First-principles data

Formula & Space group & Case & Functional & Result & observed \\
\hline
CoAgCu & P3m1 & -1.5% biaxial strain in the (0001) plane & PBEsol & lattice parameter a 2.599 angstrom; lattice parameter c 13.05 angstrom; density 10.03 g/cm³; average nearest-neighbor distance ⟨d_NN⟩ 2.521 angstrom; minimum first-shell coordination distance d_min of Cu 2.481 angstrom; longest Cu bond length in the first coordination shell 2.725 angstrom & - \\
Pb2Se4Si & P2_1/c & -1.5% biaxial strain in the (001) plane & PBEsol & lattice parameter a 8.333 angstrom; b-axis lattice constant 7.029 angstrom; lattice parameter c 13.75 angstrom; density 6.557 g/cm³; average nearest-neighbor distance ⟨d_NN⟩ 2.470 angstrom; minimum first-shell coordination distance d_min of Se 2.277 angstrom & Pb2Se4Si (P21/c): a = 8.567, b = 7.074, c = 13.616 Å (diffraction, on the paper's own axes) \\
In4PSb3 & Pmm2 & +2.4% uniaxial strain along [001] & PBEsol & lattice parameter a 4.465 angstrom; b-axis lattice constant 8.952 angstrom; lattice parameter c 6.480 angstrom; density 5.485 g/cm³; average nearest-neighbor distance ⟨d_NN⟩ 2.697 angstrom; minimum first-shell coordination distance d_min of Sb 2.798 angstrom & - \\
C3Ta2Zr & C2/m & +0.75% biaxial strain in the (001) plane & PBEsol & lattice parameter a 16.68 angstrom; b-axis lattice constant 3.214 angstrom; lattice parameter c 5.502 angstrom; density 11.70 g/cm³; average nearest-neighbor distance ⟨d_NN⟩ 2.241 angstrom; minimum first-shell coordination distance d_min of Ta 2.219 angstrom & - \\
CaFe2O9Ta2 & Cmc2_1 & - & PBE+U & lattice parameter a 24.34 angstrom; b-axis lattice constant 5.492 angstrom; lattice parameter c 5.467 angstrom & - \\
ordered Ge0.5Si0.5O2 & Cmmm & -0.75% biaxial strain in the (001) plane & PBE & lattice parameter a 6.098 angstrom; b-axis lattice constant 6.161 angstrom; lattice parameter c 2.821 angstrom; density 5.161 g/cm³; average nearest-neighbor distance ⟨d_NN⟩ 1.823 angstrom; minimum first-shell coordination distance d_min of O 1.809 angstrom & - \\
trigonal tellurium & P3_121 & +2% biaxial strain in the (0001) plane & PBE & lattice parameter a 4.601 angstrom; lattice parameter c 5.889 angstrom; density 5.889 g/cm³; average nearest-neighbor distance ⟨d_NN⟩ 2.878 angstrom; minimum first-shell coordination distance d_min of Te 2.878 angstrom; longest Te bond length in the first coordination shell 3.560 angstrom & unstrained Te (metallic, P3121): density 6.25 g/cm³ (293 K); unstrained Te (selenium type, hexagonal, P3121): a = 4.457, c = 5.929 Å \\
MgO12V7 & P1 & - & PBE+U & lattice parameter a 6.467 angstrom; b-axis lattice constant 6.522 angstrom; lattice parameter c 6.576 angstrom & - \\
NbCr2TiP4 & Pm & at 6 GPa & PBE & lattice parameter a 5.775 angstrom; b-axis lattice constant 3.390 angstrom; lattice parameter c 6.150 angstrom; density 5.351 g/cm³; average nearest-neighbor distance ⟨d_NN⟩ 2.376 angstrom; Ti-site bond length averaged over the 6 nearest neighbours 2.442 angstrom & - \\
CuAu-type copper indium diselenide & - & -1% biaxial strain in the (001) plane & r2SCAN & lattice parameter a 4.085 angstrom; lattice parameter c 5.854 angstrom; density 5.717 g/cm³; average nearest-neighbor distance ⟨d_NN⟩ 2.468 angstrom; minimum first-shell coordination distance d_min of Se 2.419 angstrom; longest Se bond length in the first coordination shell 2.614 angstrom & unstrained CuInSe2 (I-42d): density 5.65 g/cm³ (298 K) \\
BiN4NbZn2 & Pm & - & PBEsol & lattice parameter a 5.330 angstrom; b-axis lattice constant 3.181 angstrom; lattice parameter c 6.188 angstrom; density 7.736 g/cm³; average nearest-neighbor distance ⟨d_NN⟩ 2.003 angstrom; angle β between the conventional lattice vectors a and c 91.21 ° & - \\
Fe2Mn2N & Cmmm & -2.25% uniaxial strain along [001] & PBEsol & lattice parameter a 5.678 angstrom; b-axis lattice constant 6.510 angstrom; lattice parameter c 2.692 angstrom; density 7.863 g/cm³; average nearest-neighbor distance ⟨d_NN⟩ 1.872 angstrom; minimum first-shell coordination distance d_min of Mn 1.928 angstrom & - \\